Calculated properties

WPtAg [P4/nmm]
functional: r²SCAN
volume: 16 Å³/atom

LaLuScAu3 [I4/mmm]
functional: MACE-MPA-0 (machine-learned potential)
elastic constant C44: 27.12 GPa
Poisson's ratio (Hill average): 0.336
longitudinal speed of sound in a polycrystal: 3.295 km/s
transverse speed of sound in a polycrystal: 1.636 km/s
elastic Debye temperature: 193.1 K

Ti3Mg2 [R-3m]
functional: r²SCAN
formation energy: 0.2 eV/atom

W<sub>4</sub>S<sub>3</sub>Se<sub>5</sub> [P3m1], +2.4% biaxial strain in the (0001) plane, other dimensions held
functional: rVV10
lowest optical phonon at the zone centre (negative if imaginary): 13.29 cm⁻¹

ScZrW<sub>4</sub> [F-43m]
functional: vdW-DF3-opt2
bulk modulus: 206 GPa

LaYCd<sub>2</sub> [Fm-3m]
functional: r²SCAN
density of states within about 0.2 eV of the Fermi level: 1.181 states/eV per atom
mean Fermi velocity: 2.714 10⁵ m/s
Drude plasma energy (mean over directions): 3.321 eV
resistivity times mean free path, ρλ (mean over directions): 14.66 10⁻¹⁶ Ω m²

LiIrS<sub>2</sub> [P-3m1]
functional: GAM
remark: without LO-TO splitting
highest zone-center phonon frequency: 318 cm-1

L12 Ni<sub>3</sub>Sn, +3% biaxial strain in the (001) plane
functional: vdW-DF-cx
remark: without LO-TO splitting
highest zone-center phonon frequency: 255 cm-1

Sn<sub>7</sub>GeAs<sub>8</sub>Se<sub>8</sub> [P2], at 4 GPa
functional: HSE06+D3(BJ)
calculated band gap: 1.6 eV

2H-tantalum disulfide
functional: r2SCAN+D3(BJ)
volume: 19 Å³/atom
observed: volume = 19.18 Å³/atom (diffraction)

WCo<sub>2</sub>B<sub>4</sub> [Immm]
functional: optB88-vdW
formation energy: -0.3 eV/atom

RbLiBr<sub>2</sub> [Immm], +0.75% uniaxial strain along [100]
functional: GGA-PBEsol
lowest optical phonon at the zone centre (negative if imaginary): 21.95 cm⁻¹
mean electronic relative permittivity: 2.810
long-wavelength refractive index (mean over directions): 1.676

HfTa<sub>2</sub>N [P4/nmm], at 6 GPa
functional: HSE
density of states within about 0.2 eV of the Fermi level: 0.451 states/eV per atom

Cs<sub>6</sub>H<sub>4</sub>IBr [C2/m]
functional: DD-r2SCANH
calculated smallest direct gap: 5.266 eV

GaInS<sub>2</sub> [R-3m]
functional: r²SCAN
density: 4.927 g/cm³
mean distance to the nearest neighbour: 2.650 Å
lattice constant a: 3.607 Å
lattice constant c: 22.32 Å
mean distance from the Ga site to its 6 nearest neighbours: 2.481 Å

ScZrRuPt [F-43m], +1% biaxial strain in the (001) plane
functional: LDA (VWN)
density of states within about 0.2 eV of the Fermi level: 0.699 states/eV per atom
mean Fermi velocity: 4.542 10⁵ m/s

HfW [P21/m]
functional: TM
density of states within about 0.2 eV of the Fermi level: 0.980 states/eV per atom
mean Fermi velocity: 3.679 10⁵ m/s

PbSnSSe [R3m]
functional: GGA-PBEsol
remark: without LO-TO splitting
highest zone-center phonon frequency: 185 cm-1

MgZn<sub>2</sub>O<sub>3</sub> [P3m1], +2% biaxial strain in the (0001) plane
functional: BEEF-vdW
energy relative to the unstrained cell: 6.823 meV/atom
mean in-plane stress, positive in tension: 4.626 GPa

Na<sub>2</sub>PdS<sub>2</sub> [Cmc2<sub>1</sub>]
functional: HSE
mean electron effective mass: 0.65 m_e

Ga4Se3S5 [P1]
functional: r²SCAN
volume: 24 Å³/atom

Na<sub>4</sub>SSe [P4/mmm]
functional: HSE
calculated smallest direct gap: 3.228 eV

LaScGa<sub>2</sub> [P4/mmm], -1% uniaxial strain along [001]
functional: HISS
remark: without LO-TO splitting
highest zone-center phonon frequency: 211 cm-1

Be<sub>2</sub>Ge<sub>2</sub>PBi<sub>3</sub> [C2]
functional: r2SCAN+D3(BJ)
formation energy: 0.1 eV/atom

pyrochlore Lu<sub>2</sub>Zr<sub>2</sub>O<sub>7</sub> [Fd-3m]
functional: MACE-MPA-0 (machine-learned potential)
longitudinal speed of sound in a polycrystal: 6.138 km/s
transverse speed of sound in a polycrystal: 3.409 km/s
elastic Debye temperature: 481.0 K

tetragonal barium peroxide, +2.4% shear strain between [001] and [110]
functional: r²SCAN
static dielectric constant: 14
observed: unstrained BaO2 (I4/mmm): static permittivity = 10.7 (298 K, at 2 MHz)

Hf<sub>2</sub>TiNbN<sub>4</sub> [P2/m]
functional: optB86b-vdW
density of states within about 0.2 eV of the Fermi level: 0.392 states/eV per atom

ZnAl2GeN4 [I-42m]
functional: PET-MAD-S 1.6 (machine-learned potential)
lowest optical phonon at the zone centre (negative if imaginary): 197.7 cm⁻¹

Zr<sub>3</sub>PdPt<sub>2</sub>Zn<sub>3</sub>In<sub>3</sub> [Imm2]
functional: GGA-PBEsol
density of states within about 0.4 eV of the Fermi level: 0.374 states/eV per atom

ZnHgTi<sub>2</sub>O<sub>6</sub> [R3], +2.4% uniaxial strain along [0001]
functional: HSEsol
calculated band gap: 3.8 eV

AgSbSn<sub>2</sub> [P4/mmm]
functional: PET-OMat-S (machine-learned potential)
remark: without LO-TO splitting
highest zone-center phonon frequency: 97 cm-1

LaAuCuGa [R3m]
functional: MACE-MPA-0 (machine-learned potential)
volume: 22 Å³/atom